Computed values

When CN₃Nb₄ (#65) (on the lattice of Hf4CN3) is calculated with DFT (PBEsol), the DOS near EF (about ±0.2 eV) is 0.450 states/eV per atom.
We ran DFT (PBEsol) on cobalt sulfide (Co₉S₈) (#225) and found that its atomic volume is 13.2 Å³/atom. In experiments on Co9S8 (Fm-3m), the volume is 14.39 Å³/atom (diffraction).
We ran HSE06@PBE on gallium aluminum nitride (GaAl₂N₃) (#156) (+1% biaxial strain in the (0001) plane) and found that its calculated VBM–CBM gap is 4.02 eV. When GaAl2N3 (alloy, P63mc) is measured, the band gap is 4.87 eV (film, optical transmittance and reflectance).
When hafnium titanium selenide (Hf₂TiSe₆) (#164) (+0.8% biaxial strain in the (11-20) plane) is calculated with DFT (PBEsol) (remark: doubtful), the DOS near EF (about ±0.2 eV) is 0.151 states/eV per atom.
When CsRbIn2BrCl5 (Imm2) is calculated with MACE-MPA-0 (machine-learned potential), the atomic volume is 36.0 Å³/atom.
We ran DFT-LDA on indium aluminum selenide (InAlSe₃) (#155) and found that its elastic constant C44 is 22.70 GPa, its Poisson's ratio (Voigt–Reuss–Hill average) is 0.335, its longitudinal sound speed in the polycrystalline material is 4.473 km s⁻¹, its speed of sound (shear waves, polycrystal) is 2.231 km s⁻¹ and its ΘD (elastic) is 264.1 K.
We ran DFT (PBE) on Cd₃SeTe₂ (#156) (+1% uniaxial strain along [1-100], other dimensions held) (remark: doubtful: the gap is so narrow that the bands may be inverted) and found that its electron band mass is 0.04 mₑ.
We ran optB86b-vdW on CoZn (P-6m2) and found that its DOS near EF (about ±0.2 eV) is 1.166 states/eV per atom, its average Fermi velocity is 2.517 10⁵ m/s, its electron spin polarization in an energy window around EF is -62.21 % and its largest local magnetic moment (spin contribution) is 1.308 μ_B.
When cesium scandium bromide (CsScBr₃) (#194) is calculated with DFT (PBE), the calculated VBM–CBM gap is 0.00 eV.
When scandium gallium oxide (ScGa₃O₆) (#8) (+2% biaxial strain in the (001) plane) is calculated with PET-OMat-S+D3(BJ) (machine-learned potential), the atomic volume is 11.7 Å³/atom.
We ran rev-vdW-DF2 on Ag (#225) and found that its bulk elastic modulus is 105 GPa. As measured, it has a bulk modulus of 105 GPa (adiabatic).
We ran DFT-LDA on NiCu2Al (R-3m) (+1.5% uniaxial strain along [0001]) and found that its DOS near EF (about ±0.2 eV) is 0.608 states/eV per atom and its average Fermi velocity is 4.457 10⁵ m/s.
We ran r2SCAN meta-GGA on bismuth manganese oxide (BiMnO₃) (#146) (remark: not the ground state) and found that its atomic volume is 12.3 Å³/atom.
We ran PET-OMAD-S (machine-learned potential) on GeHfSiV (#25) (remark: without LO-TO splitting) and found that its highest phonon wavenumber at q = 0 (without LO–TO splitting) is 356 1/cm.
We ran HSE06 hybrid DFT on cesium potassium lead iodide (CsKPb₂I₆) (#123) and found that its calculated lowest direct band-gap energy E_dir is 1.858 eV.
We ran DFT (PBE) on niobium nickel silicide (NbNiSi₄) (#22) and found that its volumetric mass density is 5.258 g/cm³, its mean NN distance is 2.601 Å, its unit cell dimension a is 4.609 Å, its cell parameter along the b axis is 8.071 Å, its c is 8.964 Å and its average nearest-neighbor distance at the 10-coordinate Nb site is 2.654 Å.